Calculated properties

Formula; Case; Method; Cell volume per atom [Å3/atom]; experiment
spinel NbZnLiO₄; -0.5% biaxial strain in the (100) plane; SevenNet-0 (machine-learned potential); 11.5; unstrained NbZnLiO4 (P4322): volume = 11.09 Å³/atom (diffraction)
FeSi-type RuSi; -; MACE-MPA-0 (machine-learned potential); 13.2; -